| formula | space group | case | lab value | method | result |
|---|---|---|---|---|---|
| marcasite-type ruthenium diarsenide | Pnnm, #58 | biaxially strained by -0.75% in the (100) plane | - | PBEsol | strain-induced change in total energy 1.921 meV per atom; average of the two in-plane principal stresses (tension taken as positive) -2.392 GPa |
| zinc-blende indium phosphide | F-43m, #216 | P = 2 GPa | InP (F-43m) at ambient pressure: volume 25.41 Å³/atom (diffraction) | PET-OMAD-S (machine-learned potential) | atomic volume 24.7 A^3/atom |